{"compound": "Heusler TiCo2Ge", "system": "+2% isotropic strain within the (110) plane", "method": "PET-OMat-S (machine-learned potential)", "remark": "without LO-TO splitting", "highest Γ-point phonon frequency [cm⁻¹]": 246}
{"compound": "MgNb2Ni3", "space_group": "P4/mmm, #123", "system": "-1.6% isotropic strain within the (001) plane", "method": "DFT (r2SCAN)", "remark": "without LO-TO splitting", "highest Γ-point phonon frequency [cm⁻¹]": 296}
{"compound": "ScBiS3", "space_group": "R3c, #161", "method": "DFT-PBEsol", "remark": "without LO-TO splitting", "highest Γ-point phonon frequency [cm⁻¹]": 336}
{"compound": "SbNS2Cl6", "space_group": "Immm, #71", "system": "at p = 2 GPa", "method": "rVV10", "remark": "without LO-TO splitting", "highest Γ-point phonon frequency [cm⁻¹]": 1470}
{"compound": "Zr2Ti2PbAs", "space_group": "I4mm, #107", "system": "with the lattice vectors of Zr2Ti2PbSb", "method": "MACE-MPA-0 (machine-learned potential)", "remark": "without LO-TO splitting", "highest Γ-point phonon frequency [cm⁻¹]": 224}
{"compound": "AgZnSO4F", "space_group": "C2/c, #15", "system": "with the lattice vectors of NaZnSO4F", "method": "hybrid DFT (HSE06)", "remark": "without LO-TO splitting", "highest Γ-point phonon frequency [cm⁻¹]": 1159}
{"compound": "SrZnC2O6", "space_group": "R-3", "method": "SevenNet-l3i5+D3(BJ) (machine-learned potential)", "remark": "without LO-TO splitting", "highest Γ-point phonon frequency [cm⁻¹]": 1381}
{"compound": "Fr2AsOCl4F", "space_group": "I4mm, #107", "system": "-2.4% [001] uniaxial strain, lateral dimensions fixed", "method": "HSEsol", "remark": "without LO-TO splitting", "highest Γ-point phonon frequency [cm⁻¹]": 873}
{"compound": "LuScIn4S8", "space_group": "C2/m, #12", "system": "-1% isotropic strain within the (010) plane", "method": "DFT (r2SCAN)", "remark": "without LO-TO splitting", "highest Γ-point phonon frequency [cm⁻¹]": 300}
{"compound": "TiAu2", "space_group": "I4/mmm, #139", "system": "+0.8% uniaxial strain parallel to [100]", "method": "DFT (r2SCAN)", "remark": "without LO-TO splitting", "highest Γ-point phonon frequency [cm⁻¹]": 220}
{"compound": "Ta3Mo2", "space_group": "R-3m, #166", "method": "PET-OMat-S (machine-learned potential)", "remark": "without LO-TO splitting", "highest Γ-point phonon frequency [cm⁻¹]": 226}
{"compound": "InGaAlSb3", "space_group": "Pmm2", "method": "DFT-PBEsol", "remark": "without LO-TO splitting", "highest Γ-point phonon frequency [cm⁻¹]": 316}
{"compound": "CaCu2Zn2", "space_group": "I4/mmm", "method": "HSE12", "remark": "without LO-TO splitting", "highest Γ-point phonon frequency [cm⁻¹]": 194}
{"compound": "Cd2GaAl2", "space_group": "P2/m", "method": "PET-OMat-S (machine-learned potential)", "remark": "without LO-TO splitting", "highest Γ-point phonon frequency [cm⁻¹]": 223}
{"compound": "InAl3P3Sb", "space_group": "Pmm2, #25", "system": "+3% isotropic strain within the (001) plane", "method": "DFT (LDA)", "remark": "without LO-TO splitting", "highest Γ-point phonon frequency [cm⁻¹]": 401}
{"compound": "ZrGaZn2", "space_group": "I4/mmm, #139", "method": "PET-OMAD-S (machine-learned potential)", "remark": "without LO-TO splitting", "highest Γ-point phonon frequency [cm⁻¹]": 229}
{"compound": "vacancy-ordered double perovskite Rb2WCl6", "space_group": "Fm-3m, #225", "method": "DFT-PBEsol", "remark": "without LO-TO splitting", "highest Γ-point phonon frequency [cm⁻¹]": 349, "experimental value": "highest zone-centre phonon = 348 cm⁻¹ (powder, Raman)"}
{"compound": "Pb2Ti3O8", "space_group": "C2/m", "system": "+1.5% biaxial strain in the (010) plane, other dimensions held", "method": "DFT (r2SCAN)", "remark": "without LO-TO splitting", "highest Γ-point phonon frequency [cm⁻¹]": 673}
{"compound": "SrAg2Ga", "space_group": "R-3m, #166", "system": "+1.6% [1-100] uniaxial strain, lateral dimensions fixed", "method": "DFT (r2SCAN)", "remark": "without LO-TO splitting", "highest Γ-point phonon frequency [cm⁻¹]": 163}
{"compound": "InGaSTe", "space_group": "P-3m1, #164", "system": "(0001)-plane biaxial strain: -1.5%, cell clamped out of plane", "method": "BEEF-vdW", "remark": "without LO-TO splitting", "highest Γ-point phonon frequency [cm⁻¹]": 267}
{"compound": "Hf2ZrGa3Al6", "space_group": "Fmmm", "system": "at 2 GPa", "method": "DFT-PBEsol", "remark": "without LO-TO splitting", "highest Γ-point phonon frequency [cm⁻¹]": 349}
{"compound": "Cd3Sn2Se2Te3", "space_group": "R3m, #160", "method": "MACE-MPA-0 (machine-learned potential)", "remark": "without LO-TO splitting", "highest Γ-point phonon frequency [cm⁻¹]": 135}
{"compound": "Ga2Al2As3Sb", "space_group": "C2, #5", "system": "(001)-plane biaxial strain: -3%, cell clamped out of plane", "method": "hybrid DFT (HSE06)", "remark": "without LO-TO splitting", "highest Γ-point phonon frequency [cm⁻¹]": 387}
{"compound": "CsAuF6", "space_group": "R-3m, #166", "system": "-0.5% isotropic strain within the (0001) plane", "method": "PET-MAD-S 1.6 (machine-learned potential)", "remark": "without LO-TO splitting", "highest Γ-point phonon frequency [cm⁻¹]": 616, "experimental value": "unstrained CsAuF6 (R-3): highest zone-centre phonon = 640 cm⁻¹ (powder, infrared absorption)"}
{"compound": "RbK5P2", "space_group": "P3m1", "method": "DFT (r2SCAN)", "remark": "without LO-TO splitting", "highest Γ-point phonon frequency [cm⁻¹]": 173}
{"compound": "GaAl4PSb4", "space_group": "R3m, #160", "system": "+2% isotropic strain within the (0001) plane", "method": "MACE-MPA-0 (machine-learned potential)", "remark": "without LO-TO splitting", "highest Γ-point phonon frequency [cm⁻¹]": 379}
{"compound": "In5BAs2Sb4", "space_group": "P3m1, #156", "method": "PET-OMat-S (machine-learned potential)", "remark": "without LO-TO splitting", "highest Γ-point phonon frequency [cm⁻¹]": 561}
{"compound": "Mg2HgZn5Se8", "space_group": "P3m1, #156", "system": "with the lattice vectors of Mg2HgZn5S8", "method": "hybrid DFT (HSE06)", "remark": "without LO-TO splitting", "highest Γ-point phonon frequency [cm⁻¹]": 401}
{"compound": "Hf2NiSi2", "space_group": "Immm, #71", "system": "with the lattice vectors of Hf2PdSi2", "method": "SevenNet-0 (machine-learned potential)", "remark": "without LO-TO splitting", "highest Γ-point phonon frequency [cm⁻¹]": 346}
{"compound": "LaLu3O6", "space_group": "Pmn2_1, #31", "system": "(100)-plane biaxial strain: +2%, cell clamped out of plane", "method": "DFT (r2SCAN)", "remark": "without LO-TO splitting", "highest Γ-point phonon frequency [cm⁻¹]": 578}
{"compound": "VPd2Au", "space_group": "P4/mmm, #123", "system": "+1.5% uniaxial strain parallel to [100]", "method": "rev-vdW-DF2", "remark": "without LO-TO splitting", "highest Γ-point phonon frequency [cm⁻¹]": 264}
{"compound": "rhombohedral Sb", "system": "-0.5% isotropic strain within the (11-20) plane", "method": "HSE12", "remark": "without LO-TO splitting", "highest Γ-point phonon frequency [cm⁻¹]": 173, "experimental value": "Sb (R-3m): highest zone-centre phonon = 150 cm⁻¹ (at room temperature, by Raman spectroscopy, on crystalline antimony of 99.999% purity)"}